Calculations on Sr₂Eu₂P₂O in No. 139 with r2SCAN+rVV10 yield a mean atomic volume of 25 Å^3/atom.
With r2SCAN+rVV10, we obtain for NaAgHfTe3 in P21/m a mean atomic volume of 28 Å^3/atom.
Calculations on IrO(Se₂O₅)(SeO₃) in No. 9 with r2SCAN+rVV10 yield a mean atomic volume of 14 Å^3/atom.
Calculations on Mg₂Ni₃Sn in No. 166 with r2SCAN meta-GGA yield a mean atomic volume of 15 Å^3/atom.
Calculations on Ce2CdZnAs2O2 in P-4m2 with r2SCAN meta-GGA yield a mean atomic volume of 19 Å^3/atom.
With r2SCAN+rVV10, we obtain for Cs₃U₃SnS₈ in No. 166 a mean atomic volume of 31 Å^3/atom.
Calculations on Tb7NiI12 in R-3 with r2SCAN+rVV10 yield a mean atomic volume of 36 Å^3/atom.
With r2SCAN meta-GGA, we obtain for Cs₂KZn₂F₇ in No. 139 a mean atomic volume of 16 Å^3/atom.
Calculations on LaPdCuAl₂ in No. 129 with r2SCAN meta-GGA yield a mean atomic volume of 19 Å^3/atom.
Calculations on Rb4U5O16Cl2 in P21/c with r2SCAN meta-GGA yield a mean atomic volume of 19 Å^3/atom. As measured, it has a volume of 18.68 Å³/atom (296 K, diffraction).
Calculations on Li₂RaZn₂Ge₂ in No. 166 with r2SCAN meta-GGA yield a mean atomic volume of 21 Å^3/atom.
With r2SCAN+rVV10, we obtain for TlTbCdCl₆ in No. 163 a mean atomic volume of 30 Å^3/atom.